First-principles data

We ran rVV10 on silicon phosphide (space group P-3m1, No. 164) and found that its calculated band gap is 0.4 eV. In the lab, SiP (Cmc21) shows a band gap of 1.71 eV.
When Ta2ZrN3 (space group P63/mmc) (on the lattice of Ta2NbN3) is calculated with r2SCAN, the calculated band gap is 0.0 eV.
When monoclinic Y2O3 (space group C2/m) (+2.25% uniaxial strain along [100], other dimensions held) is calculated with HSE06, the mean distance to the nearest neighbour is 2.241 Å, the shortest distance from Y to its first shell of neighbours is 2.202 Å and the longest distance from Y to its first shell of neighbours is 2.776 Å.
When CaAg5 (space group P6/mmm, No. 191) is calculated with r2SCAN, the density of states within about 0.2 eV of the Fermi level is 0.373 states/eV per atom, the Drude plasma energy (mean over directions) is 6.932 eV, the Drude plasma energy (in the basal plane) is 5.932 eV, the Drude plasma energy (along c) is 8.589 eV, the resistivity times mean free path, ρλ (mean over directions) is 11.13 10⁻¹⁶ Ω m² and the resistivity times mean free path, ρλ (in the basal plane) is 14.09 10⁻¹⁶ Ω m².
We ran r2SCAN on TiRuCN (space group R-3m, No. 166) and found that its density is 7.178 g/cm³, its mean distance to the nearest neighbour is 2.081 Å, its lattice constant a is 3.128 Å, its lattice constant c is 28.66 Å and its mean distance from the Ru site to its 6 nearest neighbours is 2.203 Å.
When tetragonal iron disilicide (-1% [001] uniaxial strain) is calculated with vdW-DF3-opt1, the volume is 12 Å³/atom. In experiments on unstrained FeSi2 (P4/mmm), the volume is 12.47 Å³/atom (diffraction).
We ran HSE06 on Cd5ZnSe4Te2 (space group P3m1, No. 156) and found that its calculated band gap is 0.8 eV.
We ran RPA@r2SCAN on Zr4CO3 (space group Pm-3m, No. 221) and found that its energy of formation is -2.2 eV/atom.